rev-vdW-DF2 predicts that the (111) surface of Rb2PdF6 [Fm-3m] (9.9 Å film) has an EA of 4.39 eV.
HSE06 predicts that GaAuNi$_{2}$(001) [Pmma, #51] (slab thickness = 12.3 Å) has a WF of 4.84 eV.
PBEsol gives Cd$_{2}$OSe(110) [I$\bar{4}$2d, #122] (slab thickness = 7.9 Å) an ionization energy of 5.67 eV.
SevenNet-0 (machine-learned potential) gives a neutral Fe-site vacancy (VFe) in PtFe [Pmma, #51] (supercell of 32 atoms, under iron-rich conditions) a formation energy E$_{f}$ of 1.40 eV.
BEEF-vdW predicts that a neutral Ca-site vacancy (VCa) in Zn$_{4}$CaGe$_{3}$ [P4/mmm, #123] (32-atom cell, μ$_{i}$ = μ$_{i}$(pure element)) (remark: doubtful: it includes the strain energy of another functional's geometry) has a formation energy E$_{f}$ of 1.71 eV.
PBEsol gives the (100) surface of Rh3In [Pmmn] (4.5 Å film) a DOS near E$_{F}$ (about ±0.2 eV) of 1.159 states/eV per atom.
LDA gives Ag$_{2}$S$_{3}$(100) [Fdd2, #43] (slab thickness = 15.0 Å) an ionization energy of 5.52 eV.
HSE06 gives NbAlO$_{4}$ [C2/c, #15] a calculated minimum direct band gap of 4.491 eV and a directionally averaged hole effective mass (harmonic mean) of 1.054 m₀.
r2SCAN gives In$_{4}$Cu$_{4}$Te$_{3}$SeS$_{4}$ [P1, #1] a polycrystalline shear modulus in the Voigt-Reuss-Hill approximation of 23.16 GPa, an isotropic Young's modulus in the Voigt–Reuss–Hill (VRH) scheme of 61.45 GPa, a max. Γ phonon freq. (computed cell) of 327.0 cm^-1, an alloy formation enthalpy from the P1 parent compounds CuInSeS and CuInTeS of 4.411 meV/atom, a Poisson's ratio (Voigt–Reuss–Hill average) of 0.327 and a polycrystalline longitudinal elastic wave velocity v$_{l}$ of 4.063 km s⁻¹.
HSE06 predicts that Au incorporated on the Cu sublattice (AuCu) in GaCu$_{6}$O$_{8}$ [I4/mmm, #139] (1 out of 12) has a substitution energy of 1.20 eV.
N12-SX gives a (11-20) film of TlScGeCl$_{6}$ (slab thickness of about 10 Å, indexed in the ordered cell, Cl atoms nearest the surface replaced with F) an EA of 2.71 eV.
HSE06 gives the (001) surface of Mn5Co6Si [Immm] (5.9 Å film) (remark: doubtful) a WF of 4.02 eV.
HSE06 gives SnPb$_{3}$S$_{4}$ [R$\bar{3}$m, #166] a volume of 26.1 Å^3/atom.
SCAN+rVV10 predicts that SnRh$_{3}$(111) [Pm$\bar{3}$m, #221] (slab thickness = 9.0 Å) has a DOS near E$_{F}$ (about ±0.2 eV) of 0.927 states/eV per atom.
HSE06 gives the (110) surface of Sr3BeN2O [P4/mmm] (10.6 Å film) a mean NN distance of 2.063 Å, a film thickness (nucleus to nucleus) of 8.173 Å and a minimum interatomic distance of 1.536 Å.
r2SCAN gives Ru substituting for In (next to 4 P) in In4NP3 [Amm2] (1 in 16) an a of 3.984 Å, a b of 8.050 Å, a c-axis lattice parameter of 11.27 Å, a doped-site bond distance d$_{avg}$, averaged over the 4 nearest neighbours of 2.235 Å and a relative change in volume per atom of -1.641 %.
r2SCAN predicts that neutral antisite Fe on the Ge sublattice (FeGe) in Fe$_{2}$La$_{2}$GeSi [P4mm, #99] (24 atoms per supercell) (remark: doubtful: the cells may be in different spin or electronic states, so their differences needn't come from the stated change) has a DOS near E$_{F}$ (about ±0.4 eV) of 0.844 states/eV per atom and a net μ$_{spin}$ per cell of 22.11 Bohr magnetons.
HISS gives AlSc$_{2}$Y$_{3}$N$_{6}$(010) [C2/m, #12] (slab thickness = 4.9 Å) a calculated minimum direct band gap of 0.917 eV.
PBEsol predicts that PtRh$_{2}$Ru(110) [P4mm, #99] (slab thickness = 7.6 Å) has a WF of 5.30 eV.
HSE06 gives AuLaO(11$\bar{2}$0) [R$\bar{3}$m, #166] (slab thickness = 8.1 Å) a specific surface energy of 0.63 J/m².
PBEsol predicts that FeO [Fm-3m] has a DOS near E$_{F}$ (about ±0.4 eV) of 0.744 states/eV per atom, a near-E$_{F}$ spin polarization of -80.56 % and a largest local spin magnetic moment μ$_{spin}$ of 3.534 Bohr magnetons. In experiments on it, the ordered moment is 4.03 μB (for Fe, for the composition Fe₀.₉₉O, at 8 K, by neutron diffraction, on a powder).
HSE06 gives In$_{4}$AuPdSr$_{2}$(010) [Amm2, #38] (slab thickness = 9.1 Å) a calculated energy band gap of 0.00 eV.
PET-OMat-S (machine-learned potential) predicts that Pt incorporated on the Ag sublattice (PtAg) in TaAgS$_{3}$ [Cmcm, #63] (1 out of 6) has a substitution energy of 0.87 eV.
r2SCAN predicts that Cl incorporated on the S sublattice (ClS) in Zn$_{2}$CdSTe$_{2}$ [Imm2, #44] (1 out of 5) has a substitution energy of 0.96 eV.